{"formula": "SiGe", "sg": "P3m1", "xc": "GFN1-xTB (tight binding)", "theoretical bandgap energy [eV]": 0.23, "experimental value": "Si0.5Ge0.5 (alloy, amorphous): optical gap = 1.45 eV (film, hydrogenated a-Si,Ge:H, about 50 at.% Ge, glow discharge, Tauc plot)"}
{"formula": "Pb6S5Se", "sg": "P-6m2", "xc": "HSE06", "theoretical bandgap energy [eV]": 1.79}
{"formula": "Hf2PtSe4Te2", "sg": "P3m1, trigonal", "xc": "PBEsol", "theoretical bandgap energy [eV]": 0.00}
{"formula": "niobium monophosphide (NbP)", "sg": "P63/mmc, hexagonal", "xc": "PBEsol", "theoretical bandgap energy [eV]": 0.00, "experimental value": "NbP (non-centrosymmetric tetragonal, I41md): band gap = 0 eV (metallic, no gap)"}
{"formula": "HfPtS2Se2", "sg": "Imm2, orthorhombic", "xc": "HSE06", "theoretical bandgap energy [eV]": 1.03}
{"formula": "antimony(III) iodide (SbI3)", "case": "2D sheet", "xc": "WC", "theoretical bandgap energy [eV]": 2.20}
{"formula": "Hf5NbCN5", "sg": "P3m1", "case": "at 8 GPa", "xc": "PBE", "theoretical bandgap energy [eV]": 0.00}
{"formula": "InGa2ScN4", "sg": "P-42m, tetragonal", "xc": "PBE", "theoretical bandgap energy [eV]": 1.66}
{"formula": "AlBNP", "sg": "P3m1, trigonal", "case": "biaxially strained by +1% in the (0001) plane", "xc": "GW (G0W0@PBE)", "theoretical bandgap energy [eV]": 2.22}
{"formula": "Rh2PtNi", "sg": "P3m1", "xc": "PBEsol", "theoretical bandgap energy [eV]": 0.00}
{"formula": "ditantalum pentoxide (Ta2O5)", "sg": "Pmm2, orthorhombic", "xc": "PBEsol", "theoretical bandgap energy [eV]": 1.98, "experimental value": "Ta2O5 (Amm2): band gap = 4.0 eV (powder, diffuse reflectance)"}
{"formula": "beta-trisilicon tetranitride", "sg": "P63/m, hexagonal", "case": "biaxially strained by -0.8% in the (0001) plane", "xc": "HSE06", "theoretical bandgap energy [eV]": 5.63, "experimental value": "unstrained Si3N4 (amorphous): band gap = 5.0 eV (approximate value)"}
{"formula": "Li2Co3F8", "sg": "R-3m", "case": "at 2 GPa", "xc": "LDA+U", "theoretical bandgap energy [eV]": 0.00}
{"formula": "O3-NaRhO2", "sg": "R-3m", "case": "-0.75% biaxial strain in the (0001) plane", "xc": "HSE06", "theoretical bandgap energy [eV]": 3.26, "experimental value": "unstrained NaRhO2 (R-3m): band gap = 1.8 eV (298 K, UV-vis diffuse reflectance)"}
{"formula": "ZrGe5N8", "sg": "R-3m, rhombohedral", "xc": "r²SCAN", "theoretical bandgap energy [eV]": 1.43}
{"formula": "HfZrS4", "sg": "P21/m, monoclinic", "xc": "PBE+U", "theoretical bandgap energy [eV]": 0.94}